Crystal  Symmetry  Functional  Remark  Volume [Å³/atom]  lab value
W<sub>2</sub>PN<sub>3</sub>  Cm  DFT (PBEsol)  -  10.9  -
TiTaC<sub>2</sub>  P4/mmm  r2SCAN meta-GGA  -  10.7  -
Sb<sub>4</sub>SeS<sub>3</sub>Te<sub>2</sub>  Pm  PET-MAD-S 1.6+D3(BJ) (machine-learned potential)  -  27.9  -
Co<sub>3</sub>Cu<sub>2</sub>  Immm  MACE-MPA-0 (machine-learned potential)  -  11.4  -
KLiTaNbO<sub>6</sub>  C2  DFT (PBEsol)  -  13.7  -
In<sub>2</sub>Al<sub>2</sub>GaAs<sub>4</sub>Sb  Cm  DFT (PBE)  -  27.4  -
Ca<sub>2</sub>MgCdF<sub>8</sub>  Pmm2  DFT (PBE)  -  13.0  -
MgPtTiO4  Imma  PET-OMat-S (machine-learned potential)  -  12.3  -
CaCdSn<sub>2</sub>O<sub>6</sub>  R3  DFT (PBEsol)  -  13.2  -
Pt3Ag2Au  P4/mmm  DFT (PBEsol)  -  15.8  -
NaBiZr2O6  C2/m  SevenNet-l3i5 (machine-learned potential)  -  17.1  -
Pd4Ni2Si3  Amm2  MACE-MPA-0 (machine-learned potential)  -  13.3  -
Ti2MoWGe4Si4  C2  PET-MAD-S 1.6 (machine-learned potential)  -  14.4  -
WN2  P-6m2  r2SCAN meta-GGA  -  9.5  WN2 (R-3m): volume = 13.18 Å³/atom (diffraction)
Sc<sub>2</sub>Al<sub>3</sub>InN<sub>6</sub>  P1  MACE-MPA-0 (machine-learned potential)  -  12.6  -
Ta<sub>2</sub>AsP  P-6m2  DFT (PBEsol)  -  16.2  -
Li3NbTeS3  R3m  DFT (PBEsol)  -  28.8  -
Ga<sub>2</sub>Al<sub>3</sub>Sb<sub>5</sub>  R3m  SevenNet-0 (machine-learned potential)  -  30.2  -
Ag<sub>3</sub>Pt  Pm-3m  DFT (PBE)  -  17.1  -
NaCl-type LiF  -  PBE+D3(BJ)  -  8.1  volume = 8.17 Å³/atom (diffraction)
Ta<sub>2</sub>NbCN<sub>2</sub>  Amm2  DFT (PBE)  -  11.7  -
TaNbP<sub>2</sub>  Pc  DFT (PBEsol)  -  15.5  -
Li<sub>3</sub>Sb  Immm  r2SCAN meta-GGA  -  17.5  Li3Sb (Fm-3m): volume = 17.75 Å³/atom (diffraction)
Ta2Cr3NbC6  Pmmm  DFT (PBEsol)  -  10.0  -
ScZnAlO<sub>4</sub>  R3m  SevenNet-0 (machine-learned potential)  -  11.1  -
YNbO<sub>4</sub>  P2<sub>1</sub>  DFT (PBEsol)  -  11.8  YNbO4 (C2/c): volume = 12.36 Å³/atom (diffraction)
Sn<sub>4</sub>Ge<sub>3</sub>C  P-43m  PET-OMAD-S (machine-learned potential)  -  24.9  -
D023 HfAl<sub>3</sub>  -  DFT (PBE)  doubtful: it relaxed to a cell whose proportions differ from the given one's by over 8%  17.2  -
Ni<sub>3</sub>AgAl<sub>6</sub>  P-3m1  MACE-MPA-0 (machine-learned potential)  -  14.8  -
WSi<sub>3</sub>C<sub>4</sub>  P3m1  DFT (PBE)  -  11.1  -
Sn<sub>3</sub>SiO<sub>8</sub>  Cmmm  MACE-MPA-0 (machine-learned potential)  -  11.3  -
ZnGa2Te4  C2  PET-MAD-S 1.6 (machine-learned potential)  -  30.7  -